Calculated properties

PBE run on Li2CoSn2 (I4_1/amd, no. 141) finished: highest spin moment of any atom = 0.000 μ_B
PET-MAD-S 1.6 (machine-learned potential) run on ZrNbN2 (P3m1, no. 156), sheared by +4.5% between the [11-20] and [1-100] axes finished: E_strained − E_unstrained = 7.659 meV atom⁻¹, σ_shear = 4.774 GPa
GLLB-SC run on Y2ScGaAlN5 (Cm, no. 8), +0.75% axial strain in the [100] direction finished: theoretical direct band gap = 3.014 eV
LDA run on Ga2CuSn (Pmm2, no. 25) finished: mean density of states in a window of roughly ±0.2 eV centred on EF = 0.314 states/eV per atom
r2SCAN run on KFe3F10 (Pma2, no. 28) finished: magnetic moment = 0.0 μ_B/atom
optB88-vdW run on HgPNI2 (Amm2), at 4 GPa (remark: doubtful: the k-points may have missed a band edge, or a crossing of bands) finished: CBM effective mass = 0.73 m_0
AM05 run on niobium nitride (Fm-3m, no. 225) finished: bulk modulus K = 335 GPa [measured: bulk modulus 319 GPa (on a polycrystal)]
r2SCAN+D3(BJ) run on alpha-BiI (C2/m) finished: shortest Bi–X distance (X any atom) = 3.026 Å
PBE+D3(BJ) run on RbLaAsCl (R3m, no. 160), +0.5% (0001) biaxial strain finished: V/N = 34 Å³/atom
GLLB-SC run on ordered Mg0.5Hg0.5S5 (C2/m, no. 12) finished: CBM effective mass = 0.58 m_0
PET-OMat-S (machine-learned potential) run on Sc2ZrNbAg4 (Pmm2, no. 25) finished: Voigt–Reuss–Hill shear modulus = 28.09 GPa, polycrystalline Young's modulus (Hill) = 76.52 GPa, ν_VRH = 0.362, longitudinal wave speed cL in a polycrystal = 4.153 km s⁻¹, aggregate shear-wave velocity VS = 1.932 km s⁻¹, θD^el = 240.8 K
PET-OMAD-S (machine-learned potential) run on B2NSb (R3m, no. 160) finished: enthalpy of formation = 0.6 eV per atom
PET-MAD-S 1.6 (machine-learned potential) run on SrPbTi2O6 (P4/mmm, no. 123), +0.75% (001) biaxial strain finished: V/N = 12 Å³/atom
PBE run on W2Mo3N5 (P-6m2), +1.6% uniaxial strain along [0001] (remark: doubtful) finished: N(EF) = 0.608 states/eV per atom, E_strained − E_unstrained = 4.196 meV atom⁻¹
PBE run on SrCaZr2O6 (Cmmm, no. 65) finished: V/N = 14 Å³/atom
PET-OMAD-S+D3(BJ) (machine-learned potential) run on BiAsSe2Te (R3m, no. 160) finished: bulk modulus K = 52 GPa
HSE06@PBE run on hexagonal La2O2S (P-3m1), +2.4% biaxial strain in the (10-10) plane, other dimensions held finished: theoretical direct band gap = 4.623 eV
MACE-MPA-0 (machine-learned potential) run on lithium thioindate (Pna2_1, no. 33) (remark: without LO-TO splitting) finished: highest-frequency Γ mode without LO–TO splitting = 371 cm^-1 [measured: highest zone-centre phonon 400 cm⁻¹ (at room temperature, by infrared reflectivity, on a single crystal)]
HSE06@PBE run on BaSrHf2O6 (P4/mmm, no. 123) finished: theoretical bandgap energy = 5.5 eV
PBE run on Sr2PdO3 (Immm), +1.2% biaxial strain in the (001) plane finished: cell parameter a = 3.629 Å, b = 4.081 Å, length of lattice vector c = 12.82 Å, volumetric mass density = 5.768 g/cm3, mean nearest-neighbor separation = 2.189 Å, shortest Sr nearest-neighbour distance = 2.466 Å [measured: Sr2PdO3 (Immm): a = 3.534, b = 3.982, c = 12.841 Å (single crystal, 296 K, single-crystal X-ray diffraction, on the paper's own axes); unstrained Sr2PdO3 (Immm): density 6.06 g/cm³ (X-ray density, X-ray powder diffraction)]
PBE run on BiSbS3, two-dimensional structure (remark: doubtful) finished: electron affinity (EA) = 5.3 eV
LAK run on Ti3Co3Ge2Si (P-6, no. 174), +3.6% axial strain in the [1-100] direction finished: mean density of states in a window of roughly ±0.2 eV centred on EF = 0.735 states/eV per atom
PBE run on Co3NiSb3As5 (Pm, no. 6) finished: volumetric mass density = 7.588 g/cm3, mean nearest-neighbor separation = 2.404 Å, cell parameter a = 5.155 Å, b = 3.403 Å, length of lattice vector c = 12.17 Å, ∠(a, c) of the conventional cell = 90.72 deg
GFN1-xTB (tight binding) run on wurtzite AlP (P63mc) finished: V/N = 22 Å³/atom
LDA run on h-BN (P63/mmc), -0.75% uniaxial strain along [1-100] finished: theoretical direct band gap = 3.462 eV [measured: BN (hexagonal layered, P63/mmc): smallest direct gap 6.36 eV (film, 300 K, photocurrent excitation spectroscopy)]
LDA run on MnFeCoSn (F-43m, no. 216), -2.25% axial strain in the [110] direction finished: magnetic moment = 1.0 μ_B/atom [measured: unstrained MnFeCoSn (F-43m): saturation moment per atom 1.025 μB (5 K, SQUID-VSM magnetometry)]
PBEsol run on Fe3Co3Si2 (R3m, no. 160), -1.5% (0001) biaxial strain finished: cell parameter a = 3.874 Å, length of lattice vector c = 19.48 Å, volumetric mass density = 7.880 g/cm3, mean nearest-neighbor separation = 2.372 Å, shortest Si nearest-neighbour distance = 2.366 Å, longest Si–X distance (X = first-shell neighbor) = 2.452 Å
GW (G0W0 from PBE) run on cubic strontium titanate, +1.6% axial strain in the [110] direction finished: theoretical direct band gap = 3.565 eV [measured: unstrained SrTiO3 (cubic perovskite, Pm-3m): smallest direct gap 3.75 eV]
r2SCAN run on GaAlO3 (R32, no. 155) finished: theoretical bandgap energy = 4.5 eV [measured: GaAlO3 (alloy, R-3c): band gap 6.45 eV (film, XPS energy-loss onset)]
PBE run on alpha-MoSi2 (I4/mmm), -0.8% uniaxial strain along [110] finished: mean density of states in a window of roughly ±0.2 eV centred on EF = 0.087 states/eV per atom, E_strained − E_unstrained = 1.224 meV atom⁻¹, uniaxial tensile stress (negative in compression) = -3.462 GPa
PBEsol run on ZrW3Si4 (Pmm2, no. 25), cell parameters taken from ZrTi3Si4 finished: mean nearest-neighbor separation = 2.610 Å, d_avg (W site to first-shell neighbours) = 2.770 Å
GFN1-xTB (tight binding) run on ordered PbSe0.5Te0.5 (P4/mmm, no. 123), +0.75% axial strain in the [110] direction (remark: without LO-TO splitting) finished: highest-frequency Γ mode without LO–TO splitting = 92 cm^-1